Crystal; Space group; Case; Method; Remark; Calculated Eg (direct) [eV]; expt.
zirconium diselenide; R-3m, rhombohedral; -; HSE06+D3; -; 1.851; ZrSe2 (P-3m1): smallest direct gap 1.61 eV
InS; R-3m; -3% biaxial strain in the (0001) plane, other dimensions held; rev-vdW-DF2; -; 1.002; unstrained InS (orthorhombic, Pnnm): smallest direct gap 2.58 eV (single crystal, 10 K, optical absorption)
SrLuAgSe3; Cmcm, orthorhombic; -; HSE12+SOC; -; 2.663; -
GaB4P4Sb; Imm2, orthorhombic; -; HSE06 hybrid DFT; doubtful; 0.375; -
zinc silicate phase III; -; biaxially strained by -0.5% in the (010) plane; GGA-PBEsol; -; 2.741; unstrained Zn2SiO4 (willemite, R-3): band gap 5.4 eV
Cu6SnWSe4S4; Imm2, orthorhombic; biaxially strained by +2.4% in the (010) plane; GGA-PBEsol; doubtful: the gap is so narrow that the bands may be crossed or inverted; 0.060; -
AgTaCl6; R-3; +1.5% biaxial strain in the (0001) plane; HSE06 hybrid DFT; -; 3.385; -
CaGa2Se2Te2; Cccm; -; rev-vdW-DF2; -; 1.084; -
Cs2PbBr4; C2/m, monoclinic; biaxially strained by +2% in the (010) plane; DD-RSH-CAM; -; 5.287; -
Mg2ZnCdHf2O8; Imm2, orthorhombic; -; optB86b-vdW; -; 3.052; -
Y2In2BN5; R-3m, rhombohedral; -; HSE06 hybrid DFT; -; 1.799; -
calcium metavanadate; C2/m, monoclinic; under uniaxial strain of +0.5% in the [001] direction; DFT-LDA; -; 2.750; -
BiSbSeTe2; P2/m, monoclinic; under uniaxial strain of -1.5% in the [010] direction; HSE12; -; 0.665; -
In3Al3P2Sb4; P3m1, trigonal; P = 3 GPa; HSE06 hybrid DFT; -; 0.291; -
SnSi3; Cm; -; HSE06 hybrid DFT; -; 1.083; -
Hg3Zn4Se7; I-4m2; -; r2SCAN meta-GGA; -; 0.510; -
GaAlSSe2; Cc; -4.5% biaxial strain in the (001) plane, other dimensions held; OFR2; -; 2.345; -
YSc3O8; Cm, monoclinic; biaxially strained by +1.6% in the (010) plane; GGA-PBEsol; -; 3.394; -
Cd2GeSiAs4; I-4; -; DFT-LDA; -; 0.220; -
SnSiO4; Cmmm; +2% uniaxial strain along [001], other dimensions held; RS-DDH; -; 4.465; -
InHCl2; R-3m; -; WC; -; 3.573; -
orthorhombic magnesium silicon nitride; -; biaxially strained by +0.8% in the (001) plane; M06-SX; -; 6.241; MgSiN2 (Pna21): smallest direct gap 6.35 eV (film, optical transmittance)
Ca2LaTaO6; R-3, rhombohedral; P = 20 GPa; DD-RSH-CAM+SOC; -; 6.792; -
Mg2Zn4SeTe5; P3m1, trigonal; -; PBEsol+D3(BJ)+U; -; 0.975; -
ScGaAlN3; P3m1, trigonal; +1% [1-100] uniaxial strain, lateral dimensions fixed; HSE06 hybrid DFT; -; 3.228; -
Pb2HgSeTe2; P1; -; HSE06 hybrid DFT; -; 1.339; -
IrSnTe; P21/c; -; HISS+SOC; -; 1.070; -
InGa2P2As; I-4m2; +3.6% biaxial strain in the (001) plane; SCAN; -; 0.681; -
Rb2SeBr4; I4/mmm, tetragonal; -; evGW0@r²SCAN; -; 4.538; -
delafossite copper gallium oxide; -; -; HSE06 hybrid DFT; -; 3.825; CuGaO2 (Pna21): band gap 1.47 eV (powder, diffuse reflectance absorption edge)
CaLaAsTe; R3m, rhombohedral; with the lattice vectors of CaLaAsSe; DD-RSH-CAM+SOC; -; 1.667; -
Al5P4Sb; Imm2, orthorhombic; -; DFT-LDA; -; 0.473; -